Simulation summary

When rocksalt BaSe is calculated with revPBE, the isotropic shear modulus is 20.0 GPa, the isotropic Young's modulus is 49.9 GPa, the isotropic Poisson's ratio is 0.246, the elastic constant C11 is 70.8 GPa, the elastic constant C12 is 13.8 GPa and the elastic constant C13 is 13.8 GPa.
When layered LiCoO2 (space group R-3m) is calculated with optB88-vdW, the isotropic shear modulus is 90.7 GPa, the isotropic Young's modulus is 227 GPa, the isotropic Poisson's ratio is 0.253, the elastic constant C11 is 359 GPa, the elastic constant C12 is 104 GPa and the elastic constant C13 is 68.4 GPa. When it is measured, the shear modulus is 80 GPa (pulse-echo ultrasound), the Young's modulus is 198 GPa (pulse-echo ultrasound) and the Poisson's ratio is 0.24 (pulse-echo ultrasound).
When LaRu4Sb12 (space group Im-3) is calculated with AM05, the isotropic shear modulus is 53.9 GPa, the isotropic Young's modulus is 138 GPa, the isotropic Poisson's ratio is 0.283, the elastic constant C11 is 210 GPa, the elastic constant C12 is 53.9 GPa and the elastic constant C13 is 53.9 GPa. As measured, it has a C11 of 167.6 GPa (single crystal, 77 K, ultrasound).
When LiI (space group Fm-3m) is calculated with vdW-DF-cx, the isotropic shear modulus is 15.4 GPa, the isotropic Young's modulus is 37.7 GPa, the isotropic Poisson's ratio is 0.222, the elastic constant C11 is 43.5 GPa, the elastic constant C12 is 12.1 GPa and the elastic constant C13 is 12.1 GPa. In the lab, it shows a shear modulus of 10.89 GPa (NaCl structure, polycrystal, 298 K, Voigt-Reuss-Hill average of single-crystal constants, from single-crystal elastic constants), a Young's modulus of 27.45 GPa (NaCl structure, polycrystal, 298 K, Voigt-Reuss-Hill average of single-crystal constants, from single-crystal elastic constants), a Poisson's ratio of 0.261 (rock salt, single crystal, 295 K, Hill average of single-crystal constants, ultrasonic pulse), a C11 of 29.22 GPa (295 K, adiabatic constant) and a C12 of 14.21 GPa (NaCl structure, single crystal, 298 K, adiabatic, ultrasonic).
We ran PBE+U on triclinic CuWO4 (space group P-1) and found that its isotropic shear modulus is 42.3 GPa, its isotropic Young's modulus is 107 GPa, its isotropic Poisson's ratio is 0.271, its elastic constant C11 is 142 GPa, its elastic constant C12 is 88.9 GPa and its elastic constant C13 is 81.8 GPa.
When Ni3Si (space group Pm-3m) is calculated with r²SCAN+D3, the isotropic shear modulus is 123 GPa, the isotropic Young's modulus is 318 GPa, the isotropic Poisson's ratio is 0.289, the elastic constant C11 is 364 GPa, the elastic constant C12 is 195 GPa and the elastic constant C13 is 195 GPa. Experiment gives it a Young's modulus of 139.3 GPa.
We ran LDA on c-BN and found that its isotropic shear modulus is 404 GPa, its isotropic Young's modulus is 908 GPa, its isotropic Poisson's ratio is 0.124, its elastic constant C11 is 824 GPa, its elastic constant C12 is 192 GPa and its elastic constant C13 is 192 GPa. Experimentally, BN (F-43m) has a shear modulus of 405 GPa (cubic, polycrystal, 298 K), a Young's modulus of 860 GPa (cubic), a Poisson's ratio of 0.12 (cubic), a C11 of 820 GPa (cubic, 298 K) and a C12 of 190 GPa.
We ran RPBE on rock-salt KBr (space group Fm-3m) and found that its isotropic shear modulus is 6.38 GPa, its isotropic Young's modulus is 15.9 GPa, its isotropic Poisson's ratio is 0.250, its elastic constant C11 is 21.9 GPa, its elastic constant C12 is 5.0 GPa and its elastic constant C13 is 5.0 GPa. When it is measured, the shear modulus is 7.2 GPa (rocksalt), the Young's modulus is 26.9 GPa (cubic, single crystal), the Poisson's ratio is 0.283 (298.15 K), the C11 is 34.8 GPa (295 K) and the C12 is 5.8 GPa (NaCl type, single crystal, 298 K, adiabatic).
We ran MS2 on zircon-type ZrSiO4 and found that its isotropic shear modulus is 103 GPa, its isotropic Young's modulus is 268 GPa, its isotropic Poisson's ratio is 0.299, its elastic constant C11 is 406 GPa, its elastic constant C12 is 64.5 GPa and its elastic constant C13 is 154 GPa. Experiment gives it a shear modulus of 98.5 GPa (zircon, 293 K, resonant ultrasound spectroscopy), a Young's modulus of 226 GPa (zircon, ceramic, 293 K, sintered thin rods), a Poisson's ratio of 0.25 (zircon, 298 K), a C11 of 423.7 GPa (ultrasonic pulse superposition and phase comparison), a C12 of 70.3 GPa (zircon, single crystal, set iii of three) and a C13 of 154.2 GPa (zircon, single crystal, 298 K).
We ran revTPSS on 211 MAX phase V2AlC and found that its isotropic shear modulus is 140 GPa, its isotropic Young's modulus is 335 GPa, its isotropic Poisson's ratio is 0.197, its elastic constant C11 is 354 GPa, its elastic constant C12 is 80.0 GPa and its elastic constant C13 is 112 GPa. In experiments on V2AlC (P63/mmc), the shear modulus is 116 GPa (polycrystal, ultrasonic speeds of sound), the Young's modulus is 277 GPa (polycrystal, ultrasonic speeds of sound) and the Poisson's ratio is 0.2 (211 MAX phase).
We ran r²SCANh on Be2C (space group Fm-3m) and found that its isotropic shear modulus is 248 GPa, its isotropic Young's modulus is 534 GPa, its isotropic Poisson's ratio is 0.0768, its elastic constant C11 is 616 GPa, its elastic constant C12 is 7.0 GPa and its elastic constant C13 is 7.0 GPa. As measured, it has a Young's modulus of 314.4 GPa (CaF2 type) and a Poisson's ratio of 0.1 (ceramic, 298 K, hot pressed, 92% dense, 90-96% pure).
When NaCl-type SrSe is calculated with r²SCAN0, the isotropic shear modulus is 30.9 GPa, the isotropic Young's modulus is 75.9 GPa, the isotropic Poisson's ratio is 0.227, the elastic constant C11 is 107 GPa, the elastic constant C12 is 16.0 GPa and the elastic constant C13 is 16.0 GPa.